Computed values

| Compound | Symmetry | System | Method | Remark | Highest phonon wavenumber at q = 0 (without LO–TO splitting) [1/cm] | expt. |
|---|---|---|---|---|---|---|
| MnCoNi6 intermetallic | Pmm2, no. 25 | - | MEAM (force field) | without LO-TO splitting | 296 | - |
| ordered AuAlSe0.5S1.5 | C2, no. 5 | - | PET-MAD-S 1.6 (machine-learned potential) | without LO-TO splitting | 421 | - |
| Sc2TaMn3 intermetallic | P4/mmm, no. 123 | - | MACE-MPA-0 (machine-learned potential) | without LO-TO splitting | 196 | - |
| PtNi5 intermetallic | P-62m, no. 189 | - | SevenNet-0 (machine-learned potential) | without LO-TO splitting | 260 | - |
| barium lead ruthenium germanide (BaPbRuGe2) | I4mm, no. 107 | - | GGA-PBEsol | without LO-TO splitting | 233 | - |
| sodium lanthanum ruthenium oxide (NaLaRu2O6) | P4/mmm, no. 123 | - | SevenNet-l3i5 (machine-learned potential) | without LO-TO splitting | 638 | - |
| CdSbS2Cl | C2/m, no. 12 | - | MACE-MPA-0 (machine-learned potential) | without LO-TO splitting | 317 | - |
| tin iron hydride (SnFeH) | Pmma, no. 51 | - | rVV10 | without LO-TO splitting | 1197 | - |
| potassium barium cadmium sulfide (K2BaCd2S4) | C2/m, no. 12 | - | PET-MAD-S 1.6 (machine-learned potential) | without LO-TO splitting | 291 | - |
| titanium manganese rhodium germanide (TiMnRhGe) | F-43m, no. 216 | - | PET-OMat-S+D3(BJ) (machine-learned potential) | without LO-TO splitting | 268 | - |
| post-aragonite SrCO3 | Pmmn | - | MACE-MPA-0 (machine-learned potential) | without LO-TO splitting | 1441 | SrCO3 (Pnma): highest zone-centre phonon = 1546 cm⁻¹ (298 K, Raman spectroscopy) |
| yttrium nickel arsenide (Y3Ni4As4) | Immm, no. 71 | - | GGA-PBEsol | without LO-TO splitting | 346 | - |
| ordered Cd0.5Hg0.5Se0.75S0.25 | Pm, no. 6 | - | GGA-PBEsol | without LO-TO splitting | 260 | - |
| Au2CuSn intermetallic | Fm-3m, no. 225 | pressurized to 4 GPa | r²SCAN | without LO-TO splitting | 132 | - |
| C3H3IN2O3 | P2_1/m, no. 11 | pressurized to 4.5 GPa | rVV10 | without LO-TO splitting | 3152 | - |
| TlYbF3 | Pm-3m | - | GGA-PBEsol | without LO-TO splitting | 402 | - |